RbBrF6 [No. 166] / GGA-PBEsol (remark: doubtful) / lattice constant a: 5.582 Å / lattice constant c: 15.39 Å / mean distance from the Rb site to its 12 nearest neighbours: 3.154 Å
PtGe3Ni2Si3 [No. 38], at 8 GPa / r2SCAN meta-GGA / lattice constant a: 3.704 Å / lattice constant b: 10.41 Å / lattice constant c: 6.519 Å / density: 8.123 g/cm³ / mean distance to the nearest neighbour: 2.410 Å / shortest distance from Ni to its first shell of neighbours: 2.366 Å
Lu2Br5 [No. 11] / r²SCAN+D3(BJ) / lattice constant a: 7.944 Å / lattice constant b: 3.806 Å / lattice constant c: 13.03 Å / density: 6.321 g/cm³ / mean distance to the nearest neighbour: 2.803 Å / β of the conventional cell: 91.46 °
Ba3Nb2TiO9 [No. 164] / r2SCAN meta-GGA / lattice constant a: 5.751 Å / lattice constant c: 7.044 Å / density: 6.500 g/cm³ / mean distance to the nearest neighbour: 2.196 Å
CaReF6 [No. 148], -0.8% [0001] uniaxial strain / GGA-PBEsol (remark: doubtful: the cell may not be fully relaxed) / lattice constant a: 5.794 Å / density: 4.026 g/cm³ / mean transverse strain: 1.299 %
Sc4ZrNi5 [No. 123] / r2SCAN meta-GGA / lattice constant a: 3.151 Å / lattice constant c: 15.95 Å / density: 5.919 g/cm³ / mean distance to the nearest neighbour: 2.723 Å / shortest distance from Zr to its first shell of neighbours: 2.705 Å / longest distance from Zr to its first shell of neighbours: 2.705 Å
YGa [No. 63] / r2SCAN meta-GGA / lattice constant a: 4.338 Å / lattice constant b: 10.84 Å / lattice constant c: 4.066 Å / density: 5.509 g/cm³ / mean distance to the nearest neighbour: 2.827 Å / shortest distance from Ga to its first shell of neighbours: 2.601 Å; vs lab value: a = 4.302, b = 10.86, c = 4.073 Å (on the paper's own axes)
SrLaZn2Si2 [No. 164], +2.25% isotropic strain within the (0001) plane / r2SCAN meta-GGA / lattice constant a: 4.330 Å / lattice constant c: 8.818 Å / density: 4.795 g/cm³ / mean distance to the nearest neighbour: 2.773 Å / shortest distance from Zn to its first shell of neighbours: 2.500 Å / longest distance from Zn to its first shell of neighbours: 2.500 Å
CSe2 [No. 136], P = 4 GPa, initial space group P42/mnm / r²SCAN+rVV10 / lattice constant a: 4.961 Å / lattice constant c: 5.579 Å / density: 4.110 g/cm³ / mean distance to the nearest neighbour: 1.684 Å / shortest distance from C to another atom: 1.684 Å
Mo4Cu3 [No. 69], +2.4% [001] uniaxial strain / r2SCAN meta-GGA / lattice constant a: 3.311 Å / lattice constant b: 3.935 Å / lattice constant c: 30.16 Å / density: 9.713 g/cm³ / mean distance to the nearest neighbour: 2.571 Å / shortest distance from Mo to its first shell of neighbours: 2.571 Å
Ti3InN [Pm-3m] / r2SCAN meta-GGA / lattice constant a: 4.188 Å / density: 6.159 g/cm³ / mean distance to the nearest neighbour: 2.267 Å; vs lab value: a = 4.19 Å (powder), density = 6.15 g/cm³ (cubic, X-ray density)
ordered Sn2.5Si1.5Pb [No. 44] / r2SCAN meta-GGA / lattice constant a: 4.359 Å / lattice constant b: 4.446 Å / lattice constant c: 32.22 Å / density: 5.808 g/cm³ / mean distance to the nearest neighbour: 2.688 Å / shortest distance from Sn to its first shell of neighbours: 2.631 Å
V5Se4 [No. 87], at 4 GPa / r2SCAN meta-GGA / lattice constant a: 9.186 Å / lattice constant c: 3.295 Å / density: 6.817 g/cm³ / mean distance to the nearest neighbour: 2.456 Å / shortest distance from Se to its first shell of neighbours: 2.435 Å / longest distance from Se to its first shell of neighbours: 2.626 Å
ordered Mg0.5Hg0.5Se [No. 122] / HSE06 hybrid DFT / lattice constant a: 6.044 Å / lattice constant c: 12.19 Å / density: 5.709 g/cm³ / mean distance to the nearest neighbour: 2.602 Å
Hg4SSe2Te [Pmm2], at 2 GPa / r2SCAN meta-GGA / lattice constant a: 4.344 Å / lattice constant b: 8.697 Å / lattice constant c: 6.136 Å / density: 8.022 g/cm³ / mean distance to the nearest neighbour: 2.614 Å / mean distance from the Hg site to its 4 nearest neighbours: 2.665 Å
BaSrCaRuO6 [No. 216] / r2SCAN meta-GGA (remark: not the ground state) / lattice constant a: 8.272 Å / density: 5.423 g/cm³ / mean distance to the nearest neighbour: 2.143 Å
C6H16O14 [P-1] / HSE06+D3 / lattice constant a: 6.104 Å / lattice constant b: 6.920 Å / lattice constant c: 7.211 Å / density: 2.002 g/cm³ / mean distance to the nearest neighbour: 1.049 Å / shortest distance from H to its first shell of neighbours: 0.971 Å
ordered NiSe1.5S0.5 [No. 12], C2/m site ordering, fraction of unlike pairs = 42% / r²SCAN+D3(BJ) / lattice constant a: 11.48 Å / lattice constant b: 3.495 Å / lattice constant c: 11.48 Å / density: 6.220 g/cm³ / mean distance to the nearest neighbour: 2.318 Å / β of the conventional cell: 116.4 °
Sc5Hf3N8 [R-3m] / r2SCAN meta-GGA / lattice constant a: 6.371 Å / lattice constant c: 15.61 Å / density: 7.921 g/cm³ / mean distance to the nearest neighbour: 2.243 Å
TiCrP8 [No. 5] / r2SCAN meta-GGA (remark: doubtful) / lattice constant a: 5.292 Å / lattice constant b: 11.06 Å / lattice constant c: 6.004 Å / density: 3.531 g/cm³ / mean distance to the nearest neighbour: 2.236 Å / β of the conventional cell: 111.5 °
XeF4 [I4/m], at 2 GPa / HSE06+D3 / lattice constant a: 5.410 Å / lattice constant c: 5.129 Å / density: 4.586 g/cm³ / mean distance to the nearest neighbour: 1.947 Å / shortest distance from F to its first shell of neighbours: 1.947 Å / longest distance from F to its first shell of neighbours: 1.947 Å; vs lab value: XeF4 (solid, P21/c) at ambient pressure: density = 4.04 g/cm³ (298 K)
ScNi3Ga2 [No. 194] / r2SCAN meta-GGA / lattice constant a: 4.048 Å / lattice constant c: 11.33 Å / density: 7.447 g/cm³ / mean distance to the nearest neighbour: 2.465 Å / shortest distance from Sc to its first shell of neighbours: 2.708 Å / longest distance from Sc to its first shell of neighbours: 2.986 Å
Ta12RhAuSb2 [Pmm2], -0.8% biaxial strain in the (001) plane / r2SCAN meta-GGA / lattice constant a: 5.185 Å / lattice constant b: 5.186 Å / lattice constant c: 10.50 Å / density: 15.97 g/cm³ / mean distance to the nearest neighbour: 2.651 Å / shortest distance from Ta to its first shell of neighbours: 2.508 Å
TaS2 [No. 166] / r²SCAN+D3(BJ) / lattice constant a: 3.363 Å / lattice constant c: 35.88 Å / density: 6.947 g/cm³ / mean distance to the nearest neighbour: 2.465 Å / shortest distance from Ta to its first shell of neighbours: 2.465 Å / longest distance from Ta to its first shell of neighbours: 2.465 Å; vs lab value: a = 3.32 Å (γ, C19 type, X-ray diffraction); TaS2 (hexagonal): density = 6.86 g/cm³ (298 K)
PtNi2Ga [No. 119], at 5 GPa / r2SCAN meta-GGA / lattice constant a: 3.727 Å / lattice constant c: 7.029 Å / density: 13.00 g/cm³ / mean distance to the nearest neighbour: 2.561 Å / shortest distance from Ga to its first shell of neighbours: 2.561 Å / longest distance from Ga to its first shell of neighbours: 2.635 Å
BaAg2SnSe3Te [No. 1], -2% isotropic strain within the (001) plane / r2SCAN meta-GGA / lattice constant a: 6.601 Å / lattice constant b: 6.628 Å / lattice constant c: 6.900 Å / density: 5.912 g/cm³ / mean distance to the nearest neighbour: 2.671 Å / shortest distance from Te to its first shell of neighbours: 2.674 Å
NdNi4Si [Cmmm] / GGA-PBEsol / lattice constant a: 5.047 Å / lattice constant b: 8.120 Å / lattice constant c: 3.927 Å / density: 8.401 g/cm³ / mean distance to the nearest neighbour: 2.434 Å; vs lab value: a = 5.135, b = 8.301, c = 3.971 Å (polycrystal, 298 K, powder X-ray diffraction, on the paper's own axes)
CoFeBi2O8 [Cmmm] / r2SCAN meta-GGA / lattice constant a: 6.513 Å / lattice constant b: 6.532 Å / lattice constant c: 6.569 Å / density: 7.852 g/cm³ / mean distance to the nearest neighbour: 1.928 Å / shortest distance from Co to its first shell of neighbours: 1.871 Å
InAl3Sb3As [No. 156] / r2SCAN meta-GGA / lattice constant a: 4.334 Å / lattice constant c: 14.33 Å / density: 4.532 g/cm³ / mean distance to the nearest neighbour: 2.621 Å / shortest distance from Sb to its first shell of neighbours: 2.661 Å / longest distance from Sb to its first shell of neighbours: 2.820 Å
Ba3FeTa2O9 [P-3m1] / r2SCAN meta-GGA / lattice constant a: 5.775 Å / lattice constant c: 7.117 Å / density: 7.867 g/cm³ / mean distance to the nearest neighbour: 2.168 Å / shortest distance from Ta to its first shell of neighbours: 1.937 Å / longest distance from Ta to its first shell of neighbours: 2.080 Å
TiRh4Zn2Ge [No. 123], -2% isotropic strain within the (001) plane / r2SCAN meta-GGA / lattice constant a: 4.125 Å / lattice constant c: 6.337 Å / density: 10.21 g/cm³ / mean distance to the nearest neighbour: 2.587 Å / shortest distance from Ti to its first shell of neighbours: 2.630 Å / longest distance from Ti to its first shell of neighbours: 2.630 Å
Ti4ZrSe10 [P-3m1] / r²SCAN+D3(BJ) / lattice constant a: 3.592 Å / lattice constant c: 30.19 Å / density: 5.277 g/cm³ / mean distance to the nearest neighbour: 2.578 Å